First-principles data

| Compound | Symmetry | Case | Theory | Remark | Magnetization M [μB per atom] | observed |
|---|---|---|---|---|---|---|
| Fe₆Ga₂Al (100) surface | No. 12 | thickness t = 5.9 Å | GGA-PBEsol | - | 1.56 | - |
| Fe₃Co₂Ni (110) surface | No. 99 | thickness t = 5.2 Å | r²SCAN | - | 2.19 | - |
| HfTiV₂O₈ | No. 65 | - | r2SCAN+rVV10 | - | 0.17 | - |
| LaCu₂F₆ (110) surface | No. 12 | thickness t = 11.1 Å | r²SCAN | - | 0.11 | - |
| CoRuPt₂Ni₃ | No. 44 | - | GGA-PBEsol | - | 0.52 | - |
| MgNi3 | P63/mmc | (0001) surface, 8.2 Å film | HSE | doubtful | 0.53 | - |
| RbCrVCl6 | P312 | (11-20) surface, 12.4 Å film | r²SCAN | - | 0.67 | - |
| MnFe₆Al₅ (010) surface | No. 65 | thickness t = 12.0 Å | SCAN+rVV10 | doubtful | 0.75 | - |
| NdB₃O₆ | No. 15 | - | r²SCAN | - | 0.30 | - |
| HfVO4 | Pmmm | - | GGA-PBEsol | - | 0.17 | - |
| UAsTe | No. 129 | - | r²SCAN | - | 0.85 | UAsTe (I4/mmm): saturation moment per atom 0.43 μB (magnetization) |
| Mn2GeO4 | Pbam | (010) surface, 9.3 Å film | r2SCAN+rVV10 | not the ground state | 1.43 | - |
| AgTl2VCl6 | - | (10-10) film, about 12 Å thick (on the ordered crystal's own axes) | HISS | - | 0.20 | - |
| Cd₂MnNbO₆ | No. 5 | - | GGA-PBEsol | not the ground state | 0.40 | - |
| Fe₂Co₃Pt₅ | No. 123 | - | GGA-PBEsol | - | 1.32 | - |
| DyAl₃ | - | (111) slab, ~7 Å thick, outermost Dy replaced by Sc | GGA-PBEsol | doubtful | 0.40 | - |
| Ni₂Ge₃O₈ (110) surface | No. 12 | thickness t = 4.9 Å | r2SCAN+rVV10 | - | 0.31 | - |
| CoPt₇ | No. 225 | - | GGA-PBEsol | - | 0.47 | - |
| double perovskite Ca₂CoTeO₆ | - | - | rMS-RPBEl | - | 0.30 | - |
| MnNi2Al3 | - | (110) film, about 8 Å thick, with In for the outermost Al | GGA-PBEsol | - | 0.44 | - |
| FeCo3B4 | Cm | - | LDA | - | 0.05 | - |
| VPd₃ (0001) surface | No. 194 | thickness t = 8.8 Å | r²SCAN | - | 0.43 | - |
| Mo₄ReS₉Te | No. 8 | - | r2SCAN+D3(BJ) | - | 0.03 | - |
| La₃GeN | - | (100) slab, thickness ≈ 10 Å, indices referred to the ordered cell, Gd substituted for the outermost La | HSE12s | - | 1.09 | - |